FeHg2SeTe2 in C2/m
functional: DFT (PBEsol)
remark: doubtful: the average over energy may be far from the value at the Fermi level itself, and can even change the other way
density of states within about 0.4 eV of the Fermi level: 0.753 states/eV per atom

triclinic CaCuAuSn2 intermetallic in P1
functional: r2SCAN meta-GGA
density of states within about 0.4 eV of the Fermi level: 0.366 states/eV per atom
energy relative to the P2/c order: 2.168 meV/atom

tetragonal SrMgZnSi2 (strontium magnesium zinc silicide) in I-4
functional: r2SCAN meta-GGA
density of states within about 0.4 eV of the Fermi level: 0.218 states/eV per atom
energy relative to the I-4m2 order: 4.830 meV/atom

PbSi4C7 in Amm2
functional: rev-vdW-DF2
remark: doubtful
density of states within about 0.4 eV of the Fermi level: 0.307 states/eV per atom

C20H16Br4FeS8Se8 in P-1
functional: r²SCAN+D3(BJ)
density of states within about 0.4 eV of the Fermi level: 0.111 states/eV per atom
spin polarisation near the Fermi level: -38.20 %
largest spin moment on one atom: 3.804 μB

tetragonal ordered Sr0.5Ca0.5Ni4Sn2 in I422, +0.8% biaxial strain parallel to (110)
functional: DFT (PBEsol)
density of states within about 0.4 eV of the Fermi level: 0.717 states/eV per atom
energy relative to the unstrained cell: 0.780 meV/atom
mean in-plane stress, positive in tension: 1.026 GPa

orthorhombic LuAu2 intermetallic in Cmmm, at the lattice parameters of UAu2
functional: WC
density of states within about 0.4 eV of the Fermi level: 0.616 states/eV per atom

rhombohedral ordered TiCo2Sn0.75Si0.25 in R-3m, at the lattice parameters of Mn4Co8Sn3Si
functional: r2SCAN meta-GGA
density of states within about 0.4 eV of the Fermi level: 0.220 states/eV per atom
largest spin moment on one atom: 1.177 μB

VPt3Se4Te4 in P3m1, no spin
functional: r2SCAN meta-GGA
density of states within about 0.4 eV of the Fermi level: 0.461 states/eV per atom

orthorhombic MnFePtCo intermetallic in Imm2
functional: DFT (PBEsol)
density of states within about 0.4 eV of the Fermi level: 1.326 states/eV per atom
largest spin moment on one atom: 2.514 μB

orthorhombic CoRh3Cu4Al8 intermetallic in Imm2, +1.5% biaxial strain parallel to (001)
functional: MS-B86bl
density of states within about 0.4 eV of the Fermi level: 0.135 states/eV per atom

MnGa2BiO8 in Cmmm, on the lattice of MnGa2SbO8
functional: r2SCAN meta-GGA
density of states within about 0.4 eV of the Fermi level: 0.210 states/eV per atom
spin polarisation near the Fermi level: 85.57 %
largest spin moment on one atom: 2.337 μB

trigonal ordered SnReSe2.5Te1.5 in P3m1
functional: r2SCAN meta-GGA
remark: doubtful: the average over energy may be far from the value at the Fermi level itself, and can even change the other way
density of states within about 0.4 eV of the Fermi level: 0.513 states/eV per atom

tetragonal manganese mononitride in I4/mmm
functional: DFT (PBEsol)
density of states within about 0.4 eV of the Fermi level: 0.543 states/eV per atom
largest spin moment on one atom: 2.909 μB
magnetocrystalline anisotropy (positive for an easy axis): 0.048 meV/atom
magnetocrystalline anisotropy per volume (positive for an easy axis): 0.910 MJ/m³
orbital moment of the most magnetic element: -0.004 μB
measured: MnN (theta-MnN, tetragonally distorted NaCl type, I4/mmm): ordered moment 3.3 μB (for Mn, 300 K, neutron powder diffraction)

Ti2ZrMoSe8 in C2/m, -1.5% biaxial strain in the (100) plane
functional: rVV10
density of states within about 0.4 eV of the Fermi level: 0.486 states/eV per atom
spin polarisation near the Fermi level: 11.88 %
largest spin moment on one atom: 0.916 μB
energy relative to the unstrained cell: 3.334 meV/atom
mean in-plane stress, positive in tension: -1.576 GPa

monoclinic Ag7AuCd2Sb (silver gold cadmium antimonide) in Cm
functional: DFT (PBEsol)
density of states within about 0.4 eV of the Fermi level: 0.269 states/eV per atom

CrPt2Al4 in R-3m
functional: HSE06 hybrid DFT
density of states within about 0.4 eV of the Fermi level: 0.147 states/eV per atom
largest spin moment on one atom: 3.531 μB

monoclinic TiWNi2Si2 (titanium tungsten nickel silicide) in P2_1/m
functional: LAK
density of states within about 0.4 eV of the Fermi level: 0.576 states/eV per atom

monoclinic Ca6SiGe5 in C2
functional: r2SCAN meta-GGA
density of states within about 0.4 eV of the Fermi level: 0.377 states/eV per atom

monoclinic Y4CoIrPd intermetallic in P2/m
functional: DFT (PBEsol)
density of states within about 0.4 eV of the Fermi level: 0.581 states/eV per atom
shear modulus (Hill average): 35.64 GPa
Young's modulus (Hill average): 94.70 GPa
Poisson's ratio (Hill average): 0.329
longitudinal speed of sound in a polycrystal: 4.223 km/s
transverse speed of sound in a polycrystal: 2.134 km/s

trigonal Al2BN2P in P3m1
functional: HSE06 hybrid DFT
density of states within about 0.4 eV of the Fermi level: 0.096 states/eV per atom

HfTiZr2O2 in P1, at 3 GPa
functional: r2SCAN meta-GGA
density of states within about 0.4 eV of the Fermi level: 0.319 states/eV per atom

hexagonal TiMo2TaTe8 (titanium molybdenum tantalum telluride) in P-6m2
functional: r2SCAN meta-GGA
density of states within about 0.4 eV of the Fermi level: 0.357 states/eV per atom

In8Pb3 in C2/m
functional: optB88-vdW
remark: doubtful: the k-mesh, or the interpolation on it, may be too coarse
density of states within about 0.4 eV of the Fermi level: 0.431 states/eV per atom

monoclinic Au5CoCu4Bi2 intermetallic in Cm
functional: DFT (PBEsol)
remark: not the ground state
density of states within about 0.4 eV of the Fermi level: 0.580 states/eV per atom
spin polarisation near the Fermi level: -43.69 %
largest spin moment on one atom: 1.540 μB

monoclinic lithium ruthenate in C2/m, C2 configuration, 50% heteroatomic pairs
functional: r2SCAN meta-GGA
density of states within about 0.4 eV of the Fermi level: 0.419 states/eV per atom
energy relative to the Immm order: 21.06 meV/atom

Heusler MnFe2Si
functional: optPBE-vdW
density of states within about 0.4 eV of the Fermi level: 0.816 states/eV per atom
spin polarisation near the Fermi level: 85.90 %
largest spin moment on one atom: 2.439 μB

Zr8Co2N in C2/m, +2.4% uniaxial strain along [010]
functional: r2SCAN meta-GGA
remark: doubtful: the average over energy may be far from the value at the Fermi level itself, and can even change the other way
density of states within about 0.4 eV of the Fermi level: 0.899 states/eV per atom

orthorhombic FeCuSi (iron copper silicide) in Cmcm
functional: HSE06 hybrid DFT
density of states within about 0.4 eV of the Fermi level: 0.243 states/eV per atom
largest spin moment on one atom: 2.878 μB

BaGd2Se3 in C2/m
functional: r2SCAN meta-GGA
density of states within about 0.4 eV of the Fermi level: 0.562 states/eV per atom
largest spin moment on one atom: 7.121 μB

tetragonal ordered Ta0.5Nb0.5Au4Ag in P4/mmm, under uniaxial strain of +1.5% in the [001] direction
functional: WC
density of states within about 0.4 eV of the Fermi level: 0.470 states/eV per atom

tetragonal Ni9Al2Si (nickel aluminum silicide) in P4/mmm, 3 GPa
functional: DFT (PBEsol)
density of states within about 0.4 eV of the Fermi level: 0.958 states/eV per atom